Simulation summary

Crystal  Symmetry  System  Method  Remark  Result  experiment
epsilon-Au3In  -  (100) surface, slab thickness = 4.7 Å  PET-OMat-S (machine-learned potential)  -  surface energy γ 0.5 J m-2  -
MgZnO2  #6  -  HSE06@PBE  -  computed maximum gap around the Fermi energy 3.561 eV; computed highest occupied to lowest unoccupied eigenvalue gap 3.561 eV  MgZnO2 (alloy, P63mc): band gap 4.5 eV (film)
PbSnSe2Te  #160  I-for-Te substitution, 1 out of 7  PET-OMAD-S (machine-learned potential)  doubtful: it includes the strain energy of another functional's geometry  ΔE_sub -0.7 eV  -
C54 TiSi2  #70  (100) surface, slab thickness = 5.9 Å  PBE  doubtful: it includes the strain energy of another functional's geometry  surface energy γ 2.1 J m-2  -
AuIn4  #68  (110) surface, slab thickness = 11.4 Å  PBE  -  surface energy γ 0.4 J m-2  -
BaHCl  -  (100) film, about 9 Å thick, with Sr for the outermost Ba  PBE  -  computed electronic band gap 4.0 eV  -
In2Ga2ScAlN6  #1  -  LDA  -  directionally averaged hole effective mass (harmonic mean) 2.075 m₀; E_mix (ref. InGaAlN3 and InGaScN3, both P21) 12.63 meV per atom  -
CuGaSSe  #9  (010) surface, slab thickness = 7.7 Å  PBE  -  electron affinity 4.0 eV  -
SnGeF4  #4  atomically thin sheet, thickness 1 layer  rVV10  -  E_vac − E_VBM 6.5 eV  -
AuCuSn2  #149  (11-20) surface, slab thickness = 11.0 Å  r²SCAN  -  surface energy γ 0.7 J m-2  -
AgP2  #14  (001) surface, slab thickness = 3.6 Å  PBEsol  -  mean nearest-neighbour distance 2.234 angstrom; vertical distance between the film's topmost and bottommost nuclei 2.113 angstrom; shortest interatomic distance 2.107 angstrom  -
HfSeTe  -  neutral Te on the Se site in a sheet, 48-atom cell, chemical potentials of the pure elements  PBEsol  -  formation energy E_f 0.8 eV  -
Li2MgZrO4  I-4m2  -  r²SCAN  -  lattice constant a 4.209 angstrom; lattice parameter c 8.956 angstrom; crystallographic density Dx 4.049 g/cm³; mean nearest-neighbour distance 2.095 angstrom; shortest interatomic distance 2.072 angstrom  -
PtGeO3  #9  (010) surface, slab thickness = 17.6 Å  RPBE  -  electron affinity 5.2 eV  -
Al3N2P  #156  neutral vacancy on the N sublattice (site 1 of 4), 36-atom cell, chemical potentials of the pure elements  PET-OMat-S (machine-learned potential)  -  formation energy E_f 4.8 eV  -
Hf2N2O  #15  (001) surface, slab thickness = 7.2 Å  r²SCAN  -  electron affinity 3.9 eV  -